WFeGe in F-43m; r2SCAN+rVV10; K0 240 GPa
barium aluminum tungsten oxide Ba4Al6WO16 in I-4m2; r2SCAN meta-GGA; total magnetic moment per atom 0.00 μB per atom
Cd5Hg3As4Br4 in P2/m; r2SCAN+rVV10; calculated energy gap 1.21 eV
Al3AgAs2Se2 in P-4m2; r2SCAN meta-GGA; theoretical density 4.34 g/cm3; signed distance to the hull of all other phases (positive above) 19 meV per atom; crystal binding energy relative to isolated atoms 3.72 eV per atom
strontium calcium bismuth telluride SrCa3BiTe3 in Pm-3m; r2SCAN meta-GGA; calculated energy gap 0.00 eV
potassium palladium oxide K2PdO2 in Immm, gap: HSE06, wavelength: 193, period: 100, width: 30, height: 150; Meep, on PBEsol with the gap of HSE06; WGP extinction ratio at 193 nm 37.5 dB; wire-grid transmittance T at λ = 193 nm 24 %
molybdenum rhenium osmium boride MoReOsB6 in Ama2; HSE06 hybrid DFT; calculated energy gap 0.00 eV
ZrY5N4F4 in R-3m; r2SCAN+D4; volume 13.7 Å³/atom
Cu7Bi8AgO8Se2S6 in C2; r2SCAN+rVV10; total magnetic moment per atom 0.00 μB per atom
AgZn2Ga intermetallic in P-6m2; r2SCAN+rVV10; theoretical density 8.22 g/cm3; crystal binding energy relative to isolated atoms 2.36 eV per atom; electronic DOS g(EF) 0.22 per eV per atom
AgGe2SbTe4 in R-3m, temperature: 600, bands: hse06; Boltzmann transport at a constant relaxation time (r2SCAN's bands fitted to HSE06's, with spin-orbit coupling); Seebeck coefficient α (no doping, 600 K) -7 μV/K
Cu2InGaO4 in P-3m1; r2SCAN+rVV10; shear modulus of elasticity 47 GPa; elastic modulus 127 GPa
cesium neodymium nickel germanide CsNdNi4Ge4 in P4/mmm; r2SCAN meta-GGA (remark: 4f levels left out); calculated energy gap 0.00 eV
vanadyl molybdate (VMoO5) in P4/n, (001) face; r2SCAN meta-GGA; surface energy per unit area 0.13 J m⁻²
hexagonal GaInO3, temperature: 300, bands: hse06, carriers: electrons, doping: 19; strained cells' stresses (r2SCAN); longitudinal modulus M passed to AMSET 309 GPa
CsK8Br in R3m, (10-10) surface; r2SCAN+rVV10; surface energy per unit area 0.15 J m⁻²
HgZnSn2P4 in I-4; r2SCAN meta-GGA; total magnetic moment per atom 0.00 μB per atom
Ti3Mo4C7 in R3; r2SCAN meta-GGA; total magnetic moment per atom 0.00 μB per atom
aluminum tungsten nitride Al2WN4 in R-3; r2SCAN, quasi-harmonic to first order; direction-averaged linear expansion coefficient αL(300 K) computed with the r2SCAN functional 0.9 ppm/K; average linear thermal expansion coefficient from 300 to 1000 K calculated with r2SCAN 2.3 ppm/K; Grüneisen γ (300 K, r²SCAN) 0.24; isochoric temperature derivative of pressure at 300 K from r2SCAN 0.49 MPa/K
Re2SeS3 in P-1, temperature: 300; HSE06+D3; κL along the highest-κL direction (BTE, HSE06, 300 K) 63.51 W/(m K); isotopically pure mean κL at 300 K (HSE06, BTE) 39.24 W/(m K); HSE06-BTE ratio of four-phonon to total scattering for heat-conducting modes at T = 300 K 1.4 %; phonon mean free path at 50% cumulative lattice thermal conductivity at 300 K (BTE, HSE06) 192.5 nm; κL along a at 300 K (HSE06, BTE) 62.51 W/(m K); lattice contribution to the thermal conductivity along b at 300 K (Boltzmann transport, HSE06 hybrid functional) 49.63 W/(m K)
beryllium gallium oxide BeGa2O4 in R-3; r2SCAN meta-GGA; theoretical density 4.53 g/cm3; signed distance to the hull of all other phases (positive above) 14 meV per atom; crystal binding energy relative to isolated atoms 5.30 eV per atom
cadmium zinc sulfide Cd3ZnS4 in I-42m, bands: hse06, direction: fastest, kelvin: 300, field: 100, length: 50; ensemble Monte Carlo (on r2SCAN's valleys corrected by HSE06); peak electron drift velocity 2.01 10⁷ cm/s; electric field to reach 90% of the maximum electron drift velocity 49 kV/cm; field Ep at the maximum of the electron velocity-field characteristic 63 kV/cm; relative decrease in electron velocity between the peak-velocity field and twice that field 33 %; drift velocity of electrons in an electric field of 100 kV/cm 1.58 10⁷ cm/s; average electron energy at 100 kV/cm 1.142 eV
cubic calcium fluoride; r2SCAN meta-GGA; volume 13.4 Å³/atom; vs observed: volume 13.59 Å³/atom (298 K, diffraction)
1T-silicon ditelluride; r2SCAN+D4; ΔEf 0.04 eV per atom